Computed values

PBEsol run on orthorhombic calcium difluoride finished: calculated band gap = 7.67 eV [experiment: CaF2 (Fm-3m): band gap 11.8 eV (indirect)]
GLLB-SC run on MgSnO3 in P4mm finished: calculated band gap = 3.74 eV [experiment: MgSnO3 (phase not stated): optical gap 3.38 eV (film, direct allowed, spray-deposited from 1:1 Mg:Sn solution, annealed at 500 C, Tauc plot)]
GFN1-xTB (tight binding) run on Ti3ZrO8 in C222, No. 21, [010] axis strained uniaxially by +1.5% finished: calculated band gap = 1.74 eV
r2SCAN+rVV10 run on GaPN2 in P-62m, No. 189 finished: calculated band gap = 0.00 eV
GW (G0W0@PBE) run on cubic hafnium dioxide finished: calculated band gap = 5.10 eV [experiment: HfO2 (amorphous): band gap 5.7 eV (electron energy loss spectroscopy)]
LDA run on AgBiO2 in C2/m finished: calculated band gap = 0.77 eV
MS2 run on CoMnV2As2 in R3m, No. 160 finished: calculated band gap = 0.59 eV
r2SCAN+rVV10 run on Al2PSb in R3m, No. 160, -2% biaxial strain parallel to (0001) finished: calculated band gap = 0.46 eV
HSE03 run on Pb2SSe in Amm2, No. 38 finished: calculated band gap = 1.25 eV [experiment: PbS0.5Se0.5 (alloy, Fm-3m): band gap 0.33 eV (300 K)]
HSE06@PBE run on tantalum(V) oxide in Pbam, No. 55 finished: calculated band gap = 4.83 eV [experiment: Ta2O5 (phase not stated): band gap 4.0 eV (approximate)]
HSE06 run on MnZnS2 in Cm, +2% biaxial strain in the (010) plane finished: calculated band gap = 3.06 eV
HSE06@PBE run on AlGa2PAs2 in P3m1, No. 156, +0.5% biaxial strain parallel to (0001) finished: calculated band gap = 1.49 eV